First-principles data

At the DFT-PBEsol level, paraelectric LiNbO3 shows a formation enthalpy of -2.60 eV/atom. In experiments on LiNbO3 (hexagonal, R3c), the formation enthalpy is -1365.2 kJ/mol (298 K).
At the rSCAN level, TaVN2 [Imm2] (remark: doubtful: it includes the strain energy of another functional's geometry) shows a formation enthalpy of -1.36 eV/atom.
According to DFT-PBE, AlN5NbW3 [P3m1, No. 156] has a formation enthalpy of -0.40 eV/atom.
At the SevenNet-0 (machine-learned potential) level, O6Pb2TiZr [R3m, No. 160] shows a formation enthalpy of -2.40 eV/atom.
According to rSCAN, CdAl2SiO6 [P-3m1] (remark: doubtful: it includes the strain energy of another functional's geometry) has a formation enthalpy of -2.47 eV/atom.
At the DFT-PBEsol level, PbSn [P2/c] shows a formation enthalpy of 0.05 eV/atom.
According to r2SCAN+rVV10, PbCdSe2 [P-6m2] (remark: doubtful: it includes the strain energy of another functional's geometry) has a formation enthalpy of -0.37 eV/atom.
At the PET-OMat-S (machine-learned potential) level, Zr2TlC [P63/mmc] shows a formation enthalpy of -0.66 eV/atom.
At the DFT (LDA) level, Al2Ni [P-3m1, No. 164] shows a formation enthalpy of -0.33 eV/atom.
At the DFT-PBE level, B6Fe12Nd [R-3m, No. 166] shows a formation enthalpy of -0.28 eV/atom.
At the DFT-PBE level, ErFe5Hf4Sn5 [R3m, No. 160] shows a formation enthalpy of -0.13 eV/atom.
At the LAK level, MoN2Ti [P4/mmm, No. 123] (remark: doubtful: it includes the strain energy of another functional's geometry) shows a formation enthalpy of -0.91 eV/atom.
At the PET-MAD-S 1.6 (machine-learned potential) level, beta-AuCd shows a formation enthalpy of -0.20 eV/atom. When AuCd (Pm-3m) is measured, the formation enthalpy is -37.8 kJ/mol.
At the PW91 level, BiFe6Ga [P-6m2, No. 187] (ferromagnetic order) (remark: doubtful: it includes the strain energy of another functional's geometry) shows a formation enthalpy of 0.18 eV/atom.
According to DFT-r2SCAN, BaCaHf2O6 [P4/mmm] (remark: doubtful: it includes the strain energy of another functional's geometry) has a formation enthalpy of -3.65 eV/atom.
According to DFT-PBE, La3O6Sc [Cm, No. 8] (remark: doubtful: it includes the strain energy of another functional's geometry) has a formation enthalpy of -3.46 eV/atom.
According to DFT-PBEsol, CMoNb [P4/nmm, No. 129] has a formation enthalpy of -0.44 eV/atom.
According to DFT-PBEsol, Ga2NP [P-4m2, No. 115] has a formation enthalpy of -0.28 eV/atom.
At the WC level, CsFeMo2O8 [P-3m1, No. 164] (remark: doubtful: it includes the strain energy of another functional's geometry) shows a formation enthalpy of -1.91 eV/atom.
According to PET-OMat-S (machine-learned potential), GaN8Sc6Y [C2/m, No. 12] has a formation enthalpy of -1.66 eV/atom.
At the DFT-PBE level, MnO4TiZn [Imma, No. 74] shows a formation enthalpy of -2.09 eV/atom.
At the SevenNet-0 (machine-learned potential) level, ordered Pt2Ge1.5Si1.5 [Pm, No. 6] shows a formation enthalpy of -0.48 eV/atom.
At the DFT-PBEsol level, MgIn2SiO6 [P-6m2] (remark: doubtful: it includes the strain energy of another functional's geometry) shows a formation enthalpy of -2.02 eV/atom.
According to revPBE, Au3CuSn4 [P-3m1, No. 164] has a formation enthalpy of -0.05 eV/atom.